PET-OMat-S (machine-learned potential) run on FePt2Ni in P2/m, #10 finished: ΔH_f = -0.13 eV per atom
HSE06@PBE run on ordered Ga1.5Al0.5O3 in Cm, #8, biaxially strained by -1.5% in the (001) plane finished: calculated min. direct gap = 4.677 eV; vs observed: Ga1.5Al0.5O3 (alloy, monoclinic beta, C2/m): band gap 5.15 eV (film, XPS energy loss onset)
RPBE run on Ba2Co2OS2F2 in I4/mmm, #139 (remark: doubtful: it includes the strain energy of another functional's geometry) finished: ΔH_f = -2.00 eV per atom
revTPSS run on HfVO4 in P-4m2, #115 finished: net magnetization = 0.17 μ_B/atom
rVV10 run on AlBCTe in P3m1, #156 (remark: without LO-TO splitting) finished: top zone-centre optical mode = 912 1/cm
HSE06@PBE run on Sn3Se4S2, two-dimensional structure, uniaxial strain of +2% in the sheet plane, transverse to the shortest primitive vector, no Poisson relaxation finished: electron affinity χ = 5.13 eV
PBE+U run on MgCu3Ni4O8 in R-3m, #166 finished: volume per atom = 9.5 Å³/atom
PET-MAD-S 1.6 (machine-learned potential) run on Pt5InP in P4/mmm, #123, biaxially strained by +1% in the (110) plane finished: strain energy per atom = 3.123 meV/atom, average in-plane stress (σ_xx + σ_yy)/2 (tensile > 0) = 3.212 GPa
DFT-PBEsol run on Pb3F5Cl in Cmc21, #36, at p = 4.5 GPa (remark: doubtful) finished: electron band mass = 0.83 m0
DFT-PBEsol run on TaW2N3 in Amm2 finished: volume per atom = 10.3 Å³/atom
MACE-MPA-0 (machine-learned potential) run on NiO (nickel oxide) in R-3m, #166, +2.4% equibiaxial strain in (11-20), other strain components zero finished: strain energy per atom = 16.48 meV/atom, average in-plane stress (σ_xx + σ_yy)/2 (tensile > 0) = 11.20 GPa
DFT-r2SCAN run on RuN in F-43m finished: volume per atom = 11.7 Å³/atom